Calculated properties

At the HSE level, SrPtAuZn (R3m, no. 160) shows an atomic volume of 23.0 A^3/atom.
According to GGA-PBEsol, Y4Ga3Si (Cm, no. 8) (remark: doubtful: it relaxed to a cell whose proportions differ from the given one's by over 8%) has a B0 of 79 GPa.
At the r2SCAN+D4 level, Ca2In3GaTe8 (Pm, no. 6) (+1.2% (010) biaxial strain) shows a calculated energy gap of 1.06 eV.
According to r²SCAN, Rb2NaAgTiSe4 (C222, no. 21) (2 GPa) has a longest Se bond length in the first coordination shell of 2.749 Å and a change in cell volume of -8.489 %.
At the GAM level, In4Al2PSb5 (P3m1) (+3% biaxial strain in the (0001) plane) shows an atomic volume of 35.5 A^3/atom.
Experimentally, BaCl2 (Fm-3m) has a = 7.311 Å (fluorite). Experimentally, BaCl2 (Pnma) has a density of 3.82 g/cm³. According to r²SCAN, cubic barium dichloride has a lattice parameter a of 7.333 Å, a density ρ of 3.507 g/cm3, a mean nearest-neighbor separation of 3.175 Å and an average distance between Ba and its 8 nearest neighbours of 3.175 Å.
At the HSEsol level, cubic ReO3 (Pm-3m) shows a frequency of the lowest Γ-point optical mode (negative values denote imaginary frequencies) of 388.5 cm⁻¹.
According to r2SCAN+rVV10, MnHfCl6 (R-3, no. 148) has an atomic volume of 23.5 A^3/atom.
According to HSE, Ta3TiW4 (P4/mmm) has a frequency of the lowest Γ-point optical mode (negative values denote imaginary frequencies) of 46.35 cm⁻¹.
In experiments on Nb3Au (phase not stated), the band gap is 0 eV (a metal, no gap). According to PBEsol+DMFT, Nb3Au (P4/mmm, no. 123) has a calculated energy gap of 0.00 eV.
At the HISS level, AlGa3P3As (R3m, no. 160) shows a calculated energy gap of 2.43 eV.
According to GGA-PBEsol, MnPdNi10 (C2/m, no. 12) (remark: without LO-TO splitting) has an ω_max(Γ) of 305 cm⁻¹.
At the PET-OMat-S (machine-learned potential) level, SnSe3 (P4/mmm, no. 123) shows an atomic volume of 25.2 A^3/atom.
In the lab, ZnS0.5Te0.5 (alloy) shows a band gap of 2.36 eV. According to LMBJ, ordered ZnS0.5Te0.5 (P3m1, no. 156) has a calculated energy gap of 1.70 eV.
According to optB88-vdW, Mg6SO3Se2 (P1, no. 1) (+3% (100) biaxial strain) has a calculated energy gap of 1.51 eV.
According to LDA, AgCuGa2S2Te2 (C2, no. 5) has a calculated energy gap of 0.26 eV.
At the HSE06+D3(BJ) level, AlSiS (R-3m, no. 166) (1 GPa) shows a calculated Eg (direct) of 2.321 eV.
According to r²SCAN, titanium orthosilicate (I-4m2, no. 119) (remark: without LO-TO splitting) has an ω_max(Γ) of 810 cm⁻¹.
According to HSE, TaNb3W2Zn2 (I4mm, no. 107) has a B0 of 191 GPa.
At the LDA level, LuScAs2O8 (I-4m2) shows an effective mass of electrons of 0.48 m₀.
According to HSE, AuCuSi (F-43m, no. 216) has a calculated energy gap of 0.00 eV.
As measured, SrIn2O4 (Pnma) has a = 9.809, b = 3.265, c = 11.449 Å (diffraction, on the paper's own axes). According to r²SCAN, CaFe2O4-type strontium indium oxide has a lattice parameter a of 9.847 Å, a b-axis length of 3.275 Å, a lattice parameter c of 11.54 Å, a density ρ of 6.806 g/cm3, a mean nearest-neighbor separation of 2.225 Å and a shortest Sr–X distance (X in the first shell) of 2.543 Å.
At the SevenNet-0+D3(BJ) (machine-learned potential) level, BaCu2O2 (I41/amd) (+6.75% shear strain between [001] and [100]) shows an E(ε) − E(0) of 4.698 meV per atom and a shear stress component of 1.381 GPa.
At the GGA-PBEsol level, InFeF6 (P-1, no. 2) (uniaxial [11-20] strain of -1.5%, laterally clamped) shows a magnetic moment of 0.00 Bohr magnetons per atom.